{"formula": "Y2Ir3GaSi4", "sg": "P-4m2", "case": "neutral Si vacancy (site 3 of 3), 30-atom cell, from the pure elements", "xc": "PET-OMat-S (machine-learned potential)", "remark": "doubtful: a label or description may not fit the structure that was computed", "formation energy E_f [eV]": 1.23}
{"formula": "tetragonal Rh3ZrTi2", "sg": "P4/mmm", "xc": "HSE12", "calculated energy gap [eV]": 0.00}
{"formula": "tetragonal AlTlPo2(100) surface", "sg": "I4/mcm", "case": "thickness t = 8.6 Å", "xc": "PET-MAD-S 1.6 (machine-learned potential)", "E_surf [J m⁻²]": 0.18}
{"formula": "rhombohedral Nb3Ta4C7", "sg": "R-3m", "xc": "PBEsol", "DOS within ~0.4 eV of E_F [states/eV per atom]": 0.335, "Voigt–Reuss–Hill shear modulus [GPa]": 224.6, "Young's modulus (Voigt–Reuss–Hill average) [GPa]": 550.2, "stiffness matrix element C11 [GPa]": 617.1, "stiffness matrix element C12 [GPa]": 170.7, "stiffness matrix element C13 [GPa]": 213.9}
{"formula": "Sn2SiGe2", "sg": "C2/m", "case": "(110) surface, 9.7 Å film", "xc": "vdW-DF-cx", "remark": "doubtful", "DOS within ~0.2 eV of E_F [states/eV per atom]": 0.480}
{"formula": "ScInSnF6", "sg": "P3", "case": "sheet, 1 layer", "xc": "vdW-DF-C09", "enthalpy of formation [eV per atom]": -2.90}
{"formula": "trigonal Zn3ZrY2(10-10) surface", "sg": "P-3m1", "case": "thickness t = 16.8 Å", "xc": "MGGAC", "vacuum work function [eV]": 3.19}
{"formula": "LiYF4", "sg": "I41/a", "xc": "HISS", "calculated E_g (direct) [eV]": 11.47, "measured": "optical gap = 10.7 eV (single crystal, reflection spectra)"}
{"formula": "monoclinic Mn2Sr2BaSi4O14", "sg": "C2", "case": "neutral vacant Mn site (VMn) (4-fold site), supercell of 46 atoms", "xc": "PBEsol+DMFT", "max. long-lived d moment (PM state) [Bohr magnetons]": 3.907, "largest unscreened (instantaneous) d-shell local moment [Bohr magnetons]": 3.998}
{"formula": "cubic AlZnAgSc", "sg": "F-43m", "xc": "vdW-DF3-opt1", "DOS within ~0.4 eV of E_F [states/eV per atom]": 0.319}
{"formula": "tetragonal Nb3Si2(100) surface", "sg": "P4/mbm", "case": "thickness t = 16.8 Å", "xc": "LDA", "calculated energy gap [eV]": 0.00}
{"formula": "SnGe3O8", "sg": "C2", "case": "Al substituting for Ge (site 2 of 2), 1 in 6", "xc": "HISS", "calculated largest gap near E_F [eV]": 3.743, "calculated energy of the lowest unoccupied state relative to the highest occupied state [eV]": 1.720, "total spin moment per cell [Bohr magnetons]": 1, "largest local magnetic moment (spin contribution) [Bohr magnetons]": 0.427}
{"formula": "NaCl-type ThN(001) surface", "case": "thickness t = 15.4 Å", "xc": "PBEsol", "E_surf [J m⁻²]": 1.33}
{"formula": "hexagonal Zn6Cu6Mg", "sg": "P6/mmm", "case": "neutral vacant Zn site (VZn) (6-fold site), supercell of 39 atoms", "xc": "r²SCAN", "DOS within ~0.4 eV of E_F [states/eV per atom]": 0.285}
{"formula": "Ca3AgAu2PSb2", "sg": "Amm2", "xc": "r²SCAN", "density [g/cm3]": 7.170, "mean nearest-neighbor separation [Å]": 2.818, "lattice constant a [Å]": 4.452, "lattice parameter b [Å]": 12.69, "lattice constant c [Å]": 7.352, "average nearest-neighbor distance around Ag (CN = 12) [Å]": 3.174}
{"formula": "orthorhombic GaPd5Pt6(001) surface", "sg": "Immm", "case": "thickness t = 17.5 Å", "xc": "r²SCAN", "E_surf [J m⁻²]": 1.86}
{"formula": "Ag2Au5Pd2", "case": "thin (001)-oriented layer, ≈8-Å-thick layer, indices in the ordered crystal's lattice basis", "xc": "PBEsol", "remark": "doubtful", "DOS within ~0.2 eV of E_F [states/eV per atom]": 0.260}
{"formula": "trigonal Zr3S4Te2", "sg": "P3m1", "case": "neutral vacant S site (VS) (site 2 of 4), 36 atoms per supercell, pure elements as reference", "xc": "SevenNet-l3i5 (machine-learned potential)", "remark": "doubtful: it includes the strain energy of another functional's geometry", "formation energy E_f [eV]": 3.29}
{"formula": "B19 AuTi", "xc": "PBEsol", "volume [Å³ per atom]": 16.2, "measured": "AuTi (Pm-3m): volume = 17.23 Å³/atom (diffraction)"}
{"formula": "Hf2TiPt2Ni2As4", "sg": "Pm", "case": "Pd substituting for Ni (9-fold site), 1 in 6", "xc": "r2SCAN+rVV10", "remark": "doubtful: it includes the strain energy of another functional's geometry", "substitution energy E_sub [eV]": 0.19}
{"formula": "rhombohedral AlGaIrCa(11-20) surface", "sg": "R3m", "case": "thickness t = 12.8 Å", "xc": "vdW-DF-cx", "remark": "doubtful: it includes the strain energy of another functional's geometry", "E_surf [J m⁻²]": 1.50}
{"formula": "cubic NiInGe", "sg": "F-43m", "case": "neutral Ge on the In site (GeIn), supercell of 24 atoms", "xc": "r²SCAN", "DOS within ~0.4 eV of E_F [states/eV per atom]": 0.365}
{"formula": "tetragonal Cu2MgSiSe4(100) surface", "sg": "I-42m", "case": "thickness t = 14.2 Å", "xc": "GAM", "remark": "doubtful: it includes the strain energy of another functional's geometry", "E_surf [J m⁻²]": 0.62}
{"formula": "monoclinic Cr5CsS8", "sg": "C2/m", "case": "Cl at the S position (ClS) (site 1 of 4), 1 in every 16 substituted", "xc": "LDA", "remark": "not the ground state", "total spin moment per cell [Bohr magnetons]": 31, "largest local magnetic moment (spin contribution) [Bohr magnetons]": 3.398}
{"formula": "monoclinic YLiI4", "sg": "P2/m", "xc": "PET-MAD-S 1.6+D3(BJ) (machine-learned potential)", "volume [Å³ per atom]": 36.3}
{"formula": "tetragonal NiRbC2N2Cl", "sg": "I4/mmm", "case": "neutral C on the Cl site (CCl), supercell of 28 atoms", "xc": "PBEsol+U", "total spin moment per cell [Bohr magnetons]": 5, "largest local magnetic moment (spin contribution) [Bohr magnetons]": 1.772}
{"formula": "Pd2Se3", "sg": "R-3c", "case": "(0001) surface, 8.2 Å film", "xc": "PET-OMat-S (machine-learned potential)", "E_surf [J m⁻²]": 0.19}
{"formula": "tetragonal BiIn", "sg": "P4/nmm", "case": "Mn at the In position (MnIn), 1 in every 16 substituted", "xc": "PET-OMat-S (machine-learned potential)", "substitution energy E_sub [eV]": 1.20}
{"formula": "trigonal AlYSi2(10-11) surface", "sg": "P-3m1", "case": "thickness t = 10.1 Å", "xc": "r2SCAN+SOC", "remark": "doubtful: it includes the strain energy of another functional's geometry", "E_surf [J m⁻²]": 1.45}
{"formula": "triclinic Sn4Si4C3Ge5", "sg": "P1", "xc": "r2SCAN+SOC", "DOS within ~0.4 eV of E_F [states/eV per atom]": 0.079}
{"formula": "trigonal Ti2TaSiC4", "sg": "P3m1", "xc": "MACE-MPA-0 (machine-learned potential)", "compression modulus [GPa]": 165}
{"formula": "YAgSn", "sg": "P63mc", "case": "(10-10) surface, 8.1 Å film", "xc": "PBEsol", "vacuum work function [eV]": 4.57}